{"compound": "S3 Se1 Sn2", "space_group": "Pmc21", "system": "uniaxial strain ε = +1.2% along [010]", "method": "HSE06@PBE", "calculated direct gap Eg,dir [eV]": 1.565}
{"compound": "rock-salt PbTe", "space_group": "Fm-3m", "system": "+0.5% biaxial strain in the (001) plane", "experiment": "unstrained PbTe (rocksalt, Fm-3m): smallest direct gap 0.32 eV (300 K, direct)", "method": "LDA", "calculated direct gap Eg,dir [eV]": 0.573}
{"compound": "Hf1 O4 Zr1", "space_group": "P21", "system": "+3.6% isotropic strain within the (010) plane", "method": "PBE0@PBE", "calculated direct gap Eg,dir [eV]": 6.565}
{"compound": "RbBr", "space_group": "Pm-3m", "system": "+6.75% shear strain between [001] and [110]", "experiment": "unstrained RbBr (Fm-3m): optical gap 6.6 eV (lowest absorption peak)", "method": "GW (G0W0 from PBE)", "calculated direct gap Eg,dir [eV]": 7.037}
{"compound": "B2 N1 P1", "space_group": "R3m", "method": "PBE", "calculated direct gap Eg,dir [eV]": 1.393}
{"compound": "Mg2 N4 Si1 Sn1", "space_group": "I-4", "system": "+2% isotropic strain within the (001) plane", "method": "HSE06@PBE", "calculated direct gap Eg,dir [eV]": 3.607}
{"compound": "Al2 As1 Sb1", "space_group": "R3m", "system": "+3.6% shear deformation between [0001] and [1-100]", "method": "PBEsol", "calculated direct gap Eg,dir [eV]": 0.393}
{"compound": "Bi2 Se3 Te3 Y2", "space_group": "Cm", "system": "-4.5% isotropic strain within the (100) plane", "method": "LDA", "calculated direct gap Eg,dir [eV]": 0.950}
{"compound": "Mg1 S2", "space_group": "P63/mmc", "method": "rSCAN", "calculated direct gap Eg,dir [eV]": 1.409}
{"compound": "Al2 As3 Ga4 P3", "space_group": "Cm", "system": "uniaxial strain ε = +2% along [010]", "method": "PBE+D3(BJ)", "calculated direct gap Eg,dir [eV]": 0.885}
{"compound": "Cd2 S1 Se2 Zn1", "space_group": "Cm", "system": "+1% isotropic strain within the (100) plane", "method": "r2SCAN", "calculated direct gap Eg,dir [eV]": 1.274}
{"compound": "BaSrHfSnO6", "space_group": "F-43m", "method": "r²SCAN+rVV10", "calculated direct gap Eg,dir [eV]": 4.481}
{"compound": "rock salt AlN", "experiment": "AlN (F-43m): smallest direct gap 5.93 eV (film, spectroscopic ellipsometry)", "method": "HSE03", "calculated direct gap Eg,dir [eV]": 6.934}
{"compound": "Ge1 O4 Si1", "space_group": "C2", "system": "uniaxial strain ε = -0.5% along [001]", "method": "PBE+D3(BJ)", "calculated direct gap Eg,dir [eV]": 4.096}
{"compound": "Cd1 Hg1 S8 Zn6", "space_group": "P3m1", "method": "HSE06@PBE", "calculated direct gap Eg,dir [eV]": 1.839}
{"compound": "BaSrHf2O6", "space_group": "P4/mmm", "method": "GLLB-SC", "calculated direct gap Eg,dir [eV]": 6.893}